PBE+D3(BJ) gives VPtS2Se2 (space group P3m1) (on the lattice of SnPtS2Se2) a net magnetic moment of 0.19 μB per atom.
r2SCAN predicts that VNbO2Se2 (space group Cmmm, No. 65) has a net magnetic moment of 0.00 μB per atom.
PET-OMat-S+D3(BJ) (machine-learned potential) predicts that BiSb3Te6 (space group R3m, No. 160) ((0001) in-plane biaxial strain of +0.75%) has an energy relative to the unstrained cell of 0.422 meV/atom and a mean in-plane stress, positive in tension of 0.276 GPa.
PBEsol gives Mg3SnSe2Te2 (space group Pmmm, No. 47) (+2.25% uniaxial deformation along [001], cell otherwise fixed) a density of states within about 0.2 eV of the Fermi level of 0.070 states/eV per atom, an energy relative to the unstrained cell of 3.764 meV/atom and a uniaxial stress, positive in tension of 2.130 GPa.
PBE gives GeSi3C6 (space group R3m) (remark: doubtful: it includes the strain energy of another functional's geometry) a formation energy of 0.69 eV per atom.
WC predicts that LaYAl2O6 (space group Imm2) has a mean electron effective mass of 0.77 electron masses.
LDA (VWN) gives Li3FeN2 (lithium iron nitride) (space group Ibam, No. 72) a net magnetic moment of 0.05 μB per atom.
PBEsol predicts that Al3N2As (space group P3m1, No. 156) has a volume of 13.5 Å³ per atom.
In experiments on Sn (I41/amd), the volume is 27.06 Å³/atom (298 K, diffraction). PBE gives Sn (tin) (space group P63/mmc, No. 194) a volume of 36.8 Å³ per atom.
PBE gives RuPdNi2Ge4 (space group Pm, No. 6) a density of states within about 0.2 eV of the Fermi level of 0.357 states/eV per atom.
LDA gives LiScO2 (lithium scandate) (space group P41212, No. 92) a formation energy of -3.13 eV per atom.
B3LYP predicts that HfTiSi2C4 (space group P3m1, No. 156) has a computed band gap of 2.31 eV.